Calculated properties

PET-OMAD-S (machine-learned potential) predicts that TaTiCN (space group P3m1) has an isotropic shear modulus μ (Hill approximation) of 154.9 GPa, an aggregate Young's modulus Y (VRH) of 391.2 GPa, an elastic stiffness c11 of 459.1 GPa, an elastic stiffness c12 of 111.3 GPa, an elastic stiffness c13 of 199.8 GPa and an elastic stiffness c33 of 583.0 GPa.
DFT (LDA) predicts that Pb₂SSe (space group P4/nmm) has a V/N of 26.1 Å3/atom.
PET-OMat-S (machine-learned potential) predicts that the molybdenum cobalt silicide MoCoSi (space group F-43m) has a compression modulus of 177 GPa.
DFT-r2SCAN predicts that TaNb5N6 (space group Cm) has an average distance from the N site to its 6 nearest neighbors of 2.233 angstrom.
PET-MAD-S 1.6 (machine-learned potential) predicts that the hafnium tungsten niobium carbide HfWNbC₃ (space group P-3m1) (at 15 GPa) has a V/N of 10.7 Å3/atom.
DFT-r2SCAN gives intermetallic Hf₂V (space group P-3m1) ((0001) in-plane biaxial strain of +2%, no out-of-plane cell relaxation) a DOS within ~0.2 eV of EF of 0.902 states/eV per atom.
HSE06@PBE predicts that CsO₃Cl (space group Pnma) has a calculated lowest direct band-gap energy E_dir of 7.321 eV.
PET-OMat-S (machine-learned potential) predicts that intermetallic PbBi (space group Fm-3m) has a compression modulus of 45 GPa.
MACE-MPA-0 (machine-learned potential) predicts that Al4P2BiSb (space group Pmm2) (+2.4% uniaxial strain along [010], other dimensions held) has a strain energy per atom of 4.422 meV/atom and a uniaxial tensile stress (negative in compression) of 2.271 GPa.
Experimentally, Ni3Fe (Cu3Au type, Pm-3m) at ambient pressure has an ordered moment of 2.97 μB (for Fe, ordered, neutron diffraction). DFT-r2SCAN predicts that intermetallic Ni₃Fe (space group R-3m) (at 12 GPa) has a DOS within ~0.2 eV of EF of 0.877 states/eV per atom, a ⟨vF⟩ of 3.591 10⁵ m/s, an electron spin polarization in an energy window around EF of -69.12 % and a largest local magnetic moment (spin contribution) of 2.713 Bohr magnetons.
DFT-PBEsol predicts that BaHfS3 (space group P4mm) (on the lattice of SrHfS3) has an electron effective mass of 0.21 m₀.
Experimentally, CdCr2S4 (Fd-3m) has a saturation moment per atom of 0.793 μB (spinel, single crystal, 4.2 K, vapor transport grown). DFT-PBEsol predicts that CdCr₂S₄ thiospinel has a net spin moment of 0.86 Bohr magnetons per atom.
In the lab, SnO2 (P42/mnm) at ambient pressure shows a volume of 11.92 Å³/atom (diffraction). rigid-ion Morse (force field) predicts that rutile SnO2 (space group P42/mnm) (at 6 GPa) has a V/N of 11.7 Å3/atom.
As measured, SrPt5 (P6/mmm) has a volume of 18.35 Å³/atom (diffraction). DFT-PBE predicts that CaCu5-type SrPt₅ has a V/N of 19.1 Å3/atom.
SevenNet-l3i5 (machine-learned potential) predicts that intermetallic Mn₂Fe₂Co (space group Cm) (biaxially strained by +2.4% in the (001) plane) has a V/N of 11.0 Å3/atom.
DFT-PBEsol gives In₅Sb₄Bi (space group R3m) a V/N of 35.3 Å3/atom.